Al2 As5 Ga1 In2 (R3m, no. 160) was studied in AM05, where its electron effective mass equals 0.04 m₀.
Within rev-vdW-DF2, Sb3GaSeS3Te2 (Cm) (remark: doubtful: the gap is so narrow that the bands may be inverted) is found to have an electron effective mass of 0.23 m₀.
Cl4 Mg1 Zn1 (C2/m, no. 12) was studied in LDA, where its electron effective mass equals 0.41 m₀.
ferroelectric lithium tantalate (R3c, no. 161) was studied in PBE (remark: doubtful), where its electron effective mass equals 1.00 m₀.
Within r²SCAN, PbLa2O4 (Cmcm) is found to have an electron effective mass of 0.65 m₀.
Within PBE+D3(BJ), a 2D form of scandium(III) telluride (R-3m, no. 166) (2 monolayers) (remark: doubtful: the gap is so narrow that the bands may be inverted) is found to have an electron effective mass of 0.45 m₀.
Cd1 In4 Mg1 O8 (F-43m, no. 216) was studied in r²SCAN, where its electron effective mass equals 0.23 m₀.
Within RPBE+D3, a 2D form of Br1 I1 O2 Sb2 (P4mm, no. 99) (2 monolayers) is found to have an electron effective mass of 0.22 m₀.
Al1 Br2 N2 Nb1 (Pm, no. 6) was studied in RPBE, where its electron effective mass equals 0.76 m₀.
Within GLLB-SC, a sheet of Ge2SSe (Pm) (2 layers) is found to have an electron effective mass of 0.26 m₀.
Cd5S2Se2Te (Imm2) was studied in PBEsol (remark: doubtful: the gap is so narrow that the bands may be inverted), where its electron effective mass equals 0.06 m₀.
When ZnTe (F-43m) is measured, the electron mass is 0.13 m_e. zinc telluride was studied in GLLB-SC, where its electron effective mass equals 0.09 m₀.
Within PBE, Sn4S6TeSe (R3m) (remark: doubtful: the gap is so narrow that the bands may be inverted) is found to have an electron effective mass of 0.40 m₀.
Ge3 Pb1 Se3 Te1 (Cm, no. 8) was studied in PBE, where its electron effective mass equals 0.22 m₀.
Within revPBE, Ba1 O6 Sr1 Ti1 Zr1 (Pmm2, no. 25) is found to have an electron effective mass of 0.65 m₀.
Within LDA, Ge1 O6 Si2 (C222, no. 21) is found to have an electron effective mass of 0.54 m₀.
In2 S1 Se1 (P6$_3$mc, no. 186) was studied in PBEsol+D3(BJ), where its electron effective mass equals 0.09 m₀.
Within PBEsol, SrPbZrTiO6 (Pm) (remark: doubtful) is found to have an electron effective mass of 0.93 m₀.
Within LDA, AlBCO (P3m1) is found to have an electron effective mass of 0.51 m₀.
B2Al2AsPSb2 (R3m) was studied in LDA, where its electron effective mass equals 0.31 m₀.
A 2D form of tin dioxide (P6$_3$mc, no. 186) (5 monolayers) was studied in r2SCAN+D3(BJ), where its electron effective mass equals 0.28 m₀.
Cd4 S1 Se1 Te2 (Pmm2, no. 25) was studied in LAK, where its electron effective mass equals 0.13 m₀.
In1 N5 Sc4 (I4/m, no. 87) was studied in PBE, where its electron effective mass equals 0.56 m₀.
Within MS2, a 2D form of boron nitride (P-6m2, no. 187) (3 monolayers) is found to have an electron effective mass of 0.50 m₀.
Within r²SCAN, Al2 Ga1 In3 N6 (Cm, no. 8) is found to have an electron effective mass of 0.16 m₀.
A 2D form of 2H-WSSe (2 monolayers) was studied in PBE+D3(BJ), where its electron effective mass equals 0.61 m₀.
Cd1 H4 I6 O2 Rb2 Zn1 (P1, no. 1) was studied in PBEsol, where its electron effective mass equals 0.31 m₀.
Within PBE, a 2D form of S6 Sn2 Zr1 is found to have an electron effective mass of 0.68 m₀.
Within PBE, Ba2 O6 Sn1 Ti1 (Amm2, no. 38) is found to have an electron effective mass of 0.40 m₀.
Ag6 Br1 Cl1 Cr2 O8 (P4mm, no. 99) was studied in LDA, where its electron effective mass equals 1.74 m₀.
Al1 In2 P2 Sb1 (Imm2, no. 44) was studied in PBEsol, where its electron effective mass equals 0.06 m₀.
Au6 Cd1 S6 Zr1 (R3, no. 146) was studied in WC, where its electron effective mass equals 0.48 m₀.